First-principles data

DFT-PBEsol predicts that the point defect Ag(Sr) (8-fold site) in Sr2B2S5 in P1 (1 out of 8) has a net spin moment of the cell of 1 μB and a largest spin moment on one atom of 0.201 μB.
DFT-r2SCAN predicts that the (110) surface of Co3Pt5 in P4/mmm (5.7 Å film) has a work function of 5.24 eV.
DFT-HSE06 gives the (11-20) ZrAuGa surface in P63mc (thickness t = 8.7 Å) a density of states within about 0.2 eV of the Fermi level of 0.566 states/eV per atom.
TM gives AuBi in P63/mmc a calculated band gap of 0.00 eV.
r2SCAN+SOC gives the point defect Ta(Ru)⁰ (next to 4 Nb, 6 Ru and 4 Ta) in ordered Ta0.4Nb0.6Ru in P2/m (30-atom supercell, referenced to the pure elements) (remark: doubtful: it includes the strain energy of another functional's geometry) a formation energy of 1.58 eV.
DFT-HSE06 predicts that the point defect v(F)⁰ (site 3 of 3) in Mn3ZnF8 in C222 (36-atom supercell, referenced to the pure elements) (remark: not the ground state) has a formation energy of 5.42 eV.
DFT-PBEsol gives the (100) Mg2YAu2 surface in I4/mmm (thickness t = 4.0 Å) a surface energy of 1.07 J/m2.
DFT-HSE06 predicts that FePdP in P4/nmm has a calculated band gap of 0.00 eV.
DFT-PBEsol predicts that the point defect F(O) in BaB2PbO6 in R-3 (1 out of 24) has a net spin moment of the cell of 1 μB and a largest spin moment on one atom of 0.151 μB.
MACE-MPA-0 (machine-learned potential) gives the point defect Ta(Nb) in YNb2Pd9 in P4/mmm (1 out of 8) a substitution energy of -0.23 eV.
MACE-MPA-0 (machine-learned potential) gives ordered Zr0.5Ti0.5PtSi in Pmc21 (remark: without LO-TO splitting) a highest zone-center phonon of 371 cm-1.
DFT-HSE06 predicts that the (11-20) surface of V3Mo2 in R-3m (6.3 Å film) has a calculated band gap of 0.00 eV.
v2-sregTM gives Hf5Ga6 in Cmmm a density of states within about 0.4 eV of the Fermi level of 0.474 states/eV per atom.
AM05 gives the point defect Cd(In) (next to 1 Ag, 6 In and 4 Ni) in Ni5AgIn9 in P31m (Cd doping level: 5.56%) a density of states within about 0.4 eV of the Fermi level of 0.334 states/eV per atom.
DFT-PBEsol predicts that a neutral Li vacancy (site 2 of 3) in Li5CuO4 in C2/m (40-atom cell, from the pure elements) has a formation energy of 3.83 eV.
DFT-HSE06 gives the (100) MgBiS2Br surface in C2/m (thickness t = 12.6 Å) a calculated smallest direct gap of 2.141 eV.
LAK gives RhPdIn2 in P4/mmm a density of states within about 0.4 eV of the Fermi level of 0.397 states/eV per atom.
DFT-r2SCAN predicts that Co2ZnB in P21/m has a volume of 9.8 Å³/atom.
MACE-MPA-0 (machine-learned potential) gives the point defect N(O) (next to 2 As and 1 Ru) in RuAsO4 in I41md (1 out of 16) a substitution energy of 2.91 eV.
GW (G₀W₀@PBEsol) gives the point defect Ta(V) in ScVO4 in Cmcm (1 out of 6) a calculated widest gap near the Fermi level of 5.514 eV and a calculated gap between filled and empty levels of 5.514 eV. Experiment gives undoped ScVO4 (I41/amd) an optical gap of 3.49 eV (77 K, lowest band of the luminescence excitation spectrum).
BLYP gives Ru2CuAl6 in C2/m (remark: doubtful: it includes the strain energy of another functional's geometry) a formation energy of -0.45 eV/atom.
DFT-r2SCAN gives the (100) Ti2Ag3 surface in P4/nmm (thickness t = 5.0 Å) (remark: doubtful) a density of states within about 0.2 eV of the Fermi level of 0.639 states/eV per atom, a spin polarisation near the Fermi level of 9.49 % and a largest spin moment on one atom of 1.460 μB.
DFT-r2SCAN gives the point defect Mo(V) in ZrVAg in P4/nmm (1 out of 8) a density of states within about 0.4 eV of the Fermi level of 0.834 states/eV per atom.
DFT-PBEsol gives Ba3Sc2Bi4 in C2/m a volume of 37.4 Å³/atom.